Computed values

PBE+D3(BJ) predicts that a Ge-on-In substitution (Ge<sub>In</sub>) (site 1 of 2) in gamma-indium(II) selenide (1 in every 14 substituted) has a lattice constant a of 4.030 Å, a lattice constant c of 24.84 Å, a mean distance from the doped site to its 4 nearest neighbours of 2.632 Å and a change in volume per atom of -0.606 %.
PBEsol predicts that trigonal GeSi<sub>2</sub> (P3m1, no. 156) has a volume of 21.0 Å³/atom.
r2SCAN predicts that the (10-10) surface of hcp Pb (P63/mmc) (9.0 Å film) has a work function of 3.81 eV. Measurements on Pb (Fm-3m) find a work function of 4.18 eV.
LDA predicts that a (10-10)-oriented trigonal Ti<sub>2</sub>CrN<sub>3</sub> surface (P-3m1, no. 164) (10.3 Å thick film) (remark: doubtful: it includes the strain energy of another functional's geometry) has a surface energy of 3.14 J/m2.
PET-OMat-S (machine-learned potential) predicts that a (10-10)-oriented hexagonal nickel monoselenide surface (15.8 Å thick film) has a surface energy of 0.45 J/m2.
optB88-vdW predicts that the (110) surface of CdO (F-43m) (7.3 Å film) has an ionization energy of 5.95 eV.
PET-OMAD-S (machine-learned potential) gives a (11-20)-oriented rhombohedral ordered Sc<sub>0.75</sub>In<sub>0.25</sub>N surface (R-3m, no. 166) (8.1 Å thick film) a surface energy of 2.54 J/m2.
PBE predicts that a Bi-on-Ge substitution (Bi<sub>Ge</sub>) (site 3 of 6) in monoclinic Sc<sub>5</sub>Ta<sub>5</sub>Ge<sub>6</sub> (Pm, no. 6) (8.33% Bi doping) has a density of states within about 0.4 eV of the Fermi level of 0.620 states/eV per atom.
MACE-MPA-0 (machine-learned potential) predicts that the neutral Ag vacancy (V<sub>Ag</sub>) in hexagonal AgAl (P-6m2, no. 187) ((0001) biaxial strain ε = +0.8%, 36-atom cell, Ag-rich limit) has a formation energy of 0.55 eV.
PBEsol gives a (11-20)-oriented rhombohedral HfZrCN surface (R3m, no. 160) (4.9 Å thick film) a surface energy of 3.51 J/m2.
PBE+D3(BJ) predicts that a Sb-on-Zr substitution (Sb<sub>Zr</sub>) in monoclinic HfZr<sub>2</sub>S<sub>6</sub> (C2/m, no. 12) (25% Sb doping) has a lattice constant a of 13.09 Å, a lattice constant b of 3.648 Å, a lattice constant c of 8.513 Å, a mean distance from the doped site to its 6 nearest neighbours of 2.591 Å and a change in volume per atom of 1.474 %.
r2SCAN gives orthorhombic ordered AlAs<sub>0.5</sub>P<sub>0.5</sub> (Pmc2<sub>1</sub>, no. 26) (remark: doubtful: it includes the strain energy of another functional's geometry) a formation energy of -0.68 eV/atom.
HSE06@PBE predicts that the (10-10) surface of wurtzite CdTe (P63mc) (7.9 Å film) has a theoretical band gap of 2.11 eV. Experiment gives CdTe (P63mc) a band gap of 1.47 eV (film, UV-Vis absorption).
PBEsol predicts that a (110)-oriented body-centered tetragonal zinc monoxide surface (9.8 Å thick film) has an electron affinity of 4.80 eV. Experimentally, ZnO (P63mc) has an electron affinity of 4.35 eV (approximate).
rVV10 gives a (10-10)-oriented wurtzite aluminium nitride surface (P6<sub>3</sub>mc, no. 186) (5.4 Å thick film) an electron affinity of 3.39 eV. In the lab, AlN (wurtzite, P63mc) shows an electron affinity of 1.9 eV (298 K).
HSE06@PBE predicts that a (100)-oriented tetragonal Ga<sub>2</sub>AlAs<sub>2</sub>Sb surface (I-4m2, no. 119) (4.2 Å thick film) has an electron affinity of 3.69 eV.